| Crystal | Symmetry | System | experiment | Theory | Remark | Result |
|---|---|---|---|---|---|---|
| Sn2K2O3 | I213, No. 199 | neutral Vac_K, 28-atom cell | - | WC | - | computed largest energy gap near the Fermi level 1.226 eV; computed occupied-unoccupied gap 0.000 eV |
| 2H-MoS2 | P63/mmc | - | - | HSE | - | computed largest energy gap near the Fermi level 1.511 eV; computed occupied-unoccupied gap 1.511 eV |
| half-Heusler PtScSb | - | neutral Vac_Pt, 24-atom cell | - | HSE | - | computed largest energy gap near the Fermi level 0.479 eV; computed occupied-unoccupied gap 0.479 eV |
| wurtzite aluminium arsenide | - | - | AlAs (F-43m): band gap = 2.17 eV (300 K, indirect) | PBE0@PBE | - | computed largest energy gap near the Fermi level 3.028 eV; computed occupied-unoccupied gap 3.028 eV |
| AlGaInAs3 | Pm, No. 6 | - | - | AM05 | - | computed largest energy gap near the Fermi level 0.413 eV; computed occupied-unoccupied gap 0.413 eV |
| HfSn2GeO8 | Imm2 | neutral Hf-on-Sn antisite (site 1 of 2), 36-atom cell | - | mBJ | - | computed largest energy gap near the Fermi level 3.621 eV; computed occupied-unoccupied gap 3.621 eV |
| GeSi15 | P3m1 | - | - | HSE | - | computed largest energy gap near the Fermi level 0.943 eV; computed occupied-unoccupied gap 0.943 eV |
| MgZnGe2O6 | R3 | - | - | HSE06@PBE | - | computed largest energy gap near the Fermi level 4.529 eV; computed occupied-unoccupied gap 4.529 eV |
| GaAs (gallium monoarsenide) | P3m1, No. 156 | neutral Vac_Ga, 36-atom cell | undoped GaAs (phase not stated): band gap = 1.43 eV (near room temperature) | WC | - | computed largest energy gap near the Fermi level 0.440 eV; computed occupied-unoccupied gap 0.000 eV |
| Pb2ZrTiO6 (lead zirconate titanate 50/50) | P4mm, No. 99 | neutral Vac_Pb, 30-atom cell | - | GGA-PBE | - | computed largest energy gap near the Fermi level 1.784 eV; computed occupied-unoccupied gap 0.709 eV |
| MoSeTe | P63mc, No. 186 | - | - | DFT-LDA | - | computed largest energy gap near the Fermi level 0.520 eV; computed occupied-unoccupied gap 0.520 eV |
| Al7P3As4 | C2, No. 5 | Ge_Al (site 2 of 4), 1 in 14 | - | GGA-PBE | - | computed largest energy gap near the Fermi level 1.327 eV; computed occupied-unoccupied gap 0.000 eV |
| HgCdMgTe3 | Imm2, No. 44 | neutral Vac_Te (next to 2 Cd and 2 Mg), 30-atom cell | - | HSEsol | - | computed largest energy gap near the Fermi level 1.579 eV; computed occupied-unoccupied gap 1.579 eV |
| Al2PAs | R3m | neutral P interstitial, under -1% of biaxial strain in the (0001) plane ({111} on the underlying cubic axes), 28-atom cell | - | GGA-PBE | doubtful: the moment doesn't fit the electron count, so bands are partly filled on this k-mesh | computed largest energy gap near the Fermi level 0.644 eV; computed occupied-unoccupied gap 0.000 eV |
| SiO2 (silicon(IV) oxide) | P1, No. 1 | - | SiO2 (amorphous, fused silica): band gap = 9.0 eV (298 K) | HSE | - | computed largest energy gap near the Fermi level 7.467 eV; computed occupied-unoccupied gap 7.467 eV |
| Na5Cl4Br | C2/m, No. 12 | K_Na (site 3 of 3), 1 in 15 | - | HSE06+D3(BJ) | - | computed largest energy gap near the Fermi level 5.511 eV; computed occupied-unoccupied gap 5.511 eV |
| LiSiNO | Pca21 | Mn substituting for Li, 1 in 8 | - | PBE+U | doubtful | computed largest energy gap near the Fermi level 3.096 eV |
| PbGeSTe | R3m, No. 160 | As_Te, 14.3% As | - | GGA-PBEsol | - | computed largest energy gap near the Fermi level 0.283 eV; computed occupied-unoccupied gap 0.000 eV |
| Al3InN4 | Cm, No. 8 | - | - | HSE | - | computed largest energy gap near the Fermi level 3.516 eV; computed occupied-unoccupied gap 3.516 eV |
| Cd4SSe2Te | P3m1, No. 156 | neutral Vac_Se (site 2 of 2), 32-atom cell | - | r2SCAN+D3(BJ) | - | computed largest energy gap near the Fermi level 0.887 eV; computed occupied-unoccupied gap 0.887 eV |
| Al4GaInSb6 | P3m1, No. 156 | neutral Al_Sb (site 4 of 6), 36-atom cell | - | WC | doubtful | computed largest energy gap near the Fermi level 0.310 eV |
| Al3In2As5 | Cm, No. 8 | neutral Vac_As (next to 4 Al), 30-atom cell | - | GGA-PBEsol | - | computed largest energy gap near the Fermi level 0.248 eV; computed occupied-unoccupied gap 0.000 eV |
| GeSi2N4 | Imma, No. 74 | neutral Vac_Ge, 28-atom cell | - | PBEsol0 | doubtful | computed largest energy gap near the Fermi level 0.449 eV; total magnetic moment per cell 4 Bohr magnetons |
| TiPBr | P3m1 | - | - | rVV10 | - | computed largest energy gap near the Fermi level 1.207 eV; computed occupied-unoccupied gap 1.207 eV |
| Li5PCl2 | P2/m, No. 10 | neutral Vac_Li (site 3 of 5), 32-atom cell | - | GGA-PBE | - | computed largest energy gap near the Fermi level 1.839 eV; computed occupied-unoccupied gap 0.000 eV |
| Ga3AlP4 | P-43m, No. 215 | - | - | DFT-LDA | - | computed largest energy gap near the Fermi level 1.417 eV; computed occupied-unoccupied gap 1.417 eV |
| BiSb3SeTe5 | Cm, No. 8 | neutral Vac_Sb (site 3 of 3), 30-atom cell | - | vdW-DF-C09 | - | computed largest energy gap near the Fermi level 0.316 eV; computed occupied-unoccupied gap 0.000 eV |
| GaAl3N4 | P-42m | under -3% of biaxial strain in the (001) plane | Al0.75Ga0.25N (alloy, wurtzite, P63mc): band gap = 5.25 eV (film, 300 K, deep-UV photoluminescence) | HSEsol | - | computed largest energy gap near the Fermi level 4.384 eV; computed occupied-unoccupied gap 4.384 eV |
| HfZr2GeO8 | I-4, No. 82 | - | - | GGA-PBEsol | - | computed largest energy gap near the Fermi level 4.188 eV; computed occupied-unoccupied gap 4.188 eV |
| Zn3SeTe2 | P3m1, No. 156 | - | - | rSCAN | - | computed largest energy gap near the Fermi level 1.137 eV; computed occupied-unoccupied gap 1.137 eV |
| TiSiO4 (titanium orthosilicate) | Pnc2, No. 30 | vanadium replacing Ti, 1 in 4 | - | r²SCAN | - | computed largest energy gap near the Fermi level 0.941 eV; computed occupied-unoccupied gap 0.872 eV |
| chalcopyrite silver gallium disulfide | - | Cd_Ag, 12.5% Cd | undoped AgGaS2 (I-42d): band gap = 2.73 eV | GGA-PBEsol | doubtful | computed largest energy gap near the Fermi level 0.690 eV; computed occupied-unoccupied gap 0.000 eV |